Crystal & Space group & System & Theory & Result & measured \\
\hline
CoNiSi2 & Pmc2_1 & at 12 GPa & GFN1-xTB (tight binding) & cell volume per atom 11.9 Å3/atom & - \\
Li6NBr3 & Fm-3m & - & PBE & density 2.684 g/cm^3; average nearest-neighbor distance 2.233 angstrom; cell parameter a 9.007 angstrom; closest interatomic contact involving lithium 1.904 angstrom & a = 8.928 Å (powder X-ray diffraction) \\